PET-OMat-S (machine-learned potential) gives C5 Pb1 Si5 Sn1 in P3m1 (remark: doubtful: it includes the strain energy of another functional's geometry) a formation energy of -0.08 eV/atom.
PBE gives Al1 Hg1 O2 in R-3m a density of states within about 0.2 eV of the Fermi level of 0.430 states/eV per atom and a mean Fermi velocity of 3.417 10⁵ m/s.
PBEsol gives Ag1 Al1 Ru1 W1 in F-43m (remark: doubtful) a density of states within about 0.2 eV of the Fermi level of 0.347 states/eV per atom.
rev-vdW-DF2 predicts that Al1 B4 N3 P2 in Cm has an electron effective mass of 0.56 m_e.
r2SCAN+SOC predicts that tetragonal barium titanium oxide in P4mm ((100) in-plane biaxial strain of +1%, no out-of-plane cell relaxation) has a computed band gap of 2.20 eV. As measured, unstrained BaTiO3 (P4mm) has a band gap of 3.2 eV.
PBEsol predicts that La2CoTiO6 in P4/mmm has a volume of 11.4 Å³/atom.
PBE predicts that Co3 Mg1 Ni3 Sn6 in Cmm2 ((001) in-plane biaxial strain of +1.6%, no out-of-plane cell relaxation) has a density of states within about 0.4 eV of the Fermi level of 0.606 states/eV per atom, a spin polarisation near the Fermi level of -9.69 % and a largest spin moment on one atom of 0.704 μB.
PET-OMat-S (machine-learned potential) predicts that PtTiSi2 in Pmn21 has a volume of 15.6 Å³/atom.
revTPSS predicts that Co1 Fe2 Si1 in P4/mmm has a density of states within about 0.2 eV of the Fermi level of 0.741 states/eV per atom, a mean Fermi velocity of 2.244 10⁵ m/s, a spin polarisation near the Fermi level of -60.76 % and a largest spin moment on one atom of 2.259 μB.
WC predicts that C5 Mo1 Si4 in P3m1 (remark: doubtful: it includes the strain energy of another functional's geometry) has a formation energy of -0.04 eV/atom.
HSE06@PBE predicts that an isolated sheet of Ge1 Hf1 Si1 Te8 Zr1 (uniaxial Δa/a_0 = +2%, with a the shortest lattice vector) has a computed smallest direct gap of 1.355 eV.
LDA predicts that C4 Si3 Ti1 in P3m1 (-3% strain applied along the [11-20] axis) has a computed band gap of 0.93 eV.
MACE-MPA-0 (machine-learned potential) gives C3 Hf4 N3 Zr2 in Cm ((010)-plane biaxial strain: -2.4%) a volume of 11.8 Å³/atom.
PBE predicts that Hf1 N4 Nb2 Ta1 in P3m1 (P3m1 ordered phase, 10% dissimilar pairs) has an energy relative to the P-6m2 order with 40% unlike pairs of 3.002 meV/atom.
revTPSS predicts that C3 Mo2 Nb3 Ta1 in P3m1 has a density of states within about 0.2 eV of the Fermi level of 0.395 states/eV per atom.
PBE predicts that Hf1 O6 Sn1 Zn2 in R3 has a hole mass (harmonic mean over directions) of 4.172 m_e.
PBEsol gives ScLuO3 in R32 (remark: doubtful) a hole mass (harmonic mean over directions) of 1.714 m_e.
PBE gives Al3 Sc2 Ta2 in P6/mmm ((0001)-plane biaxial strain: -0.5%) a density of states within about 0.2 eV of the Fermi level of 0.574 states/eV per atom.
PET-OMat-S (machine-learned potential) gives Ga1 N4 Sc3 in Fmmm a formation energy of -1.45 eV/atom.
HSE06@PBE gives Br2 F2 Hf1 in Cmmm a computed smallest direct gap of 4.051 eV.
PBEsol predicts that Co1 Cu3 in Fm-3m (remark: not the ground state) has a formation energy of 0.22 eV/atom.
r2SCAN predicts that C2 Ge2 Si3 Sn1 in Pm (under 5 GPa pressure) has a volume of 15.0 Å³/atom.
PBE gives Ga2 In1 N3 in P3m1 (remark: doubtful: it includes the strain energy of another functional's geometry) a formation energy of -0.16 eV/atom.
PBE gives Hg2 S3 Se1 Zn2 in P3m1 a volume of 24.3 Å³/atom.
PET-OMat-S (machine-learned potential) gives rutile tin(IV) oxide (+1.12% shear, axes [100] and [001]) an energy relative to the unstrained cell of 0.428 meV/atom and a shear stress of 0.964 GPa.
PBEsol predicts that Nb1 Si4 Ti2 V1 in Pmmm (under 2.5 GPa pressure) has a volume of 13.9 Å³/atom.
BLYP predicts that Mn2SeTe in P-6m2 (+1% biaxial strain in the (11-20) plane) (remark: doubtful) has a density of states within about 0.2 eV of the Fermi level of 0.101 states/eV per atom.
HSE06 predicts that Bi1 Gd1 Pt1 in F-43m has a largest spin moment on one atom of 6.904 μB. In experiments on it, the ordered moment is 7.6 μB (half-Heusler (MgAgAs type), for Gd, 0 K, neutron powder diffraction).
vdW-DF-C09 gives K1 La1 S4 Si1 in P21/m ((001)-plane biaxial strain: +1.2%) a volume of 24.8 Å³/atom.
r2SCAN predicts that nickel monoxide in P42/mmc (+1% strain applied along the [100] axis) has a lowest optical phonon at the zone centre (negative if imaginary) of 223.9 cm⁻¹.
LDA predicts that an isolated sheet of Cl1 Sc1 Te1 (uniaxial ΔL/L_0 = +1.2% along the in-plane direction orthogonal to a shortest lattice vector) has a lowest optical phonon at the zone centre (negative if imaginary) of 30.32 cm⁻¹.
r2SCAN gives Cu2 In1 O4 Sc1 in C2/m a computed band gap of 1.48 eV.